crystal, space group, functional, result, observed
Al₈Mo₃, "C2/m, monoclinic", DFT (r2SCAN), compression modulus 153 GPa, -
LiMgVF7, P1, r²SCAN+U, formation energy per atom -3.30 eV per atom, -
KMn2F6, Fm-3m, r²SCAN+U, energy by which FM order is favored over the best competing order 18.5 meV per magnetic atom, -
FeF4, P21/c, hybrid DFT (HSE06), mean atomic volume 14.6 Å³/atom, -
Ac₂HfO₆Ti, "P2₁/c, monoclinic", DFT (r2SCAN), magnetization M 0.00 Bohr magnetons per atom, -
BCuIr, "Fdd2, orthorhombic", DFT (r2SCAN), mean atomic volume 11.7 Å³/atom, volume = 11.74 Å³/atom (diffraction)
Ba2TiSnO6, Fm-3m, DFT (r2SCAN), optical dielectric constant calculated with r2SCAN 4.86, -
ITe₃Ti₂, "P-3m1, trigonal", r²SCAN+rVV10, formation energy per atom -0.83 eV per atom, -